At the PBEsol level, Ba2MnZn2As2O2 (#139) ((001) in-plane biaxial strain of +0.5%) shows an atomic volume of 18.5 Å3/atom.
At the MACE-MPA-0 (machine-learned potential) level, CdSiPSb (I212121) shows an atomic volume of 26.1 Å3/atom.
According to r2SCAN+rVV10, GaAl2N3 (Imm2) has an atomic volume of 10.7 Å3/atom.
According to r2SCAN+rVV10, V5Pd (#65) (uniaxial [001] strain of -1.5%) has an atomic volume of 13.2 Å3/atom.
At the PET-OMAD-S (machine-learned potential) level, rock-salt YAs (Fm-3m) shows an atomic volume of 23.8 Å3/atom. Measurements on YAs (Fm-3m) find a volume of 24.21 Å³/atom (diffraction).
At the PET-OMat-S (machine-learned potential) level, Ir5Si (Cmmm) shows an atomic volume of 14.2 Å3/atom.
According to HSE06, TaTiW8 (#2) has an atomic volume of 16.0 Å3/atom.
According to r2SCAN0+SOC, Ga5NPAs3 (#8) has an atomic volume of 19.2 Å3/atom.
At the PBEsol level, AuSb (#11) shows an atomic volume of 21.9 Å3/atom.
According to rSCAN, dihafnium sulfide (Hf2S) (#194) has an atomic volume of 19.3 Å3/atom.
At the PET-OMAD-S (machine-learned potential) level, MgCdTe2 (#160) (uniaxial [0001] strain of -2%) shows an atomic volume of 33.5 Å3/atom.
At the LDA level, GaBAsSb (Pmm2) shows an atomic volume of 20.2 Å3/atom.
According to r2SCAN, TiPdPtGa (#216) has an atomic volume of 15.1 Å3/atom.
According to PBEsol, gamma-dicalcium silicate (#62) has an atomic volume of 13.6 Å3/atom. When it is measured, the volume is 13.72 Å³/atom (diffraction).
According to MACE-MPA-0 (machine-learned potential), TiZn2Si (#123) ((001) in-plane biaxial strain of +1%) has an atomic volume of 14.5 Å3/atom.
At the r2SCAN level, CsZnAs (#12) shows an atomic volume of 33.1 Å3/atom.